Simulation summary

- Mn4Fe2GeSi (P-4m2), -1.2% biaxial strain in the (001) plane: MACE-MPA-0 (machine-learned potential) V/N 11.2 Å³/atom
- InLaGe2O7 (C2/m): r2SCAN meta-GGA E_onset (α = 10 μm⁻¹) 4.849 eV, reflectivity at 589 nm 9.845 %, refractive index n (λ = 589 nm) 1.914, k at 589 nm 0.000, refractive index n (λ = 193 nm) 2.297, k at 193 nm 0.524
- IrS2 (R-3m): MN12-L (remark: doubtful: the average over energy may be far from the value at the Fermi level itself, and can even change the other way) D(E) averaged from about 0.2 eV below to about 0.2 eV above EF 0.847 states/eV per atom
- Sc9Al3O2 (P-3m1), -1.2% uniaxial strain along [11-20]: r2SCAN meta-GGA average lateral strain 0.287 %
- C14H4S12 (P-1), at 2 GPa: rVV10 V/N 13.8 Å³/atom; vs observed: C14H4S12 (P-1) at ambient pressure: volume 15.67 Å³/atom (292 K, diffraction)
- Ta2Co (I4/mcm), +1% biaxial strain in the (110) plane: DFT (PBEsol) (remark: doubtful: the average over energy may be far from the value at the Fermi level itself, and can even change the other way) D(E) averaged from about 0.2 eV below to about 0.2 eV above EF 0.839 states/eV per atom
- Mg3Pb3Se2Te4 (P3m1): DFT (PBEsol) E_form -0.57 eV/atom
- nevskite (BiSe) (P-3m1), -0.75% uniaxial strain along [1-100]: r2SCAN+D3(BJ) average lateral strain 0.300 %